First-principles data

When Sc₄AuCu₂Cd (No. 166) is calculated with HSE, the energy of formation is -0.43 eV/atom.
When post-perovskite MgGeO3 (Cmcm) is calculated with GW (G0W0@r²SCAN), the calculated band gap is 5.36 eV. As measured, MgGeO3 (Pbca) has an optical gap of 5.68 eV (polycrystal, 295 K, diffuse reflectance).
When MoWB (No. 127) (superlattice period 1 + 1) is calculated with WC (remark: doubtful: it includes the strain energy of another functional's geometry), the energy of formation is -0.33 eV/atom.
We ran GGA-PBEsol on AgCu₂I₂Br₂ (No. 35) (superlattice period 1 + 1) and found that its energy of formation is -0.38 eV/atom.
We ran GGA-PBEsol on ordered Nb₂Co₃Si₀.₅Ge₀.₅ (No. 164) (superlattice period 1 + 1) and found that its energy of formation is -0.46 eV/atom.
We ran GGA-PBEsol on ZrTiGe (P4/nmm) and found that its energy of formation is -0.81 eV/atom.
We ran HSE on MnPtSe₂S₂ (No. 8) (superlattice period 1 + 1) and found that its largest spin moment on one atom is 3.686 μB.
We ran r²SCAN+rVV10 on Sn2Bi2Te3Se3 (Pm) (1 + 1 superlattice) and found that its density is 6.959 g/cm³, its mean distance to the nearest neighbour is 2.878 Å, its lattice constant a is 7.272 Å, its lattice constant b is 4.184 Å, its lattice constant c is 10.30 Å and its β of the conventional cell is 104.0 °.
We ran MACE-MPA-0 (machine-learned potential) on ordered Ag₂In₀.₅Ga₀.₅ (No. 38) (superlattice period 1 + 1) and found that its energy of formation is -0.04 eV/atom.
We ran r²SCAN on Li₂Au₂Ni (No. 59) (superlattice period 2 + 2) and found that its calculated band gap is 0.00 eV.
We ran PET-OMAD-S (machine-learned potential) on V₆PdPt (No. 115) (superlattice period 2 + 2) and found that its shear modulus (Hill average) is 94.54 GPa, its Young's modulus (Hill average) is 247.2 GPa, its Poisson's ratio (Hill average) is 0.308, its longitudinal speed of sound in a polycrystal is 6.014 km/s, its transverse speed of sound in a polycrystal is 3.170 km/s and its elastic Debye temperature is 444.3 K.
We ran r²SCAN on Sc2TeS (R3m) and found that its volume is 21.2 Å³/atom.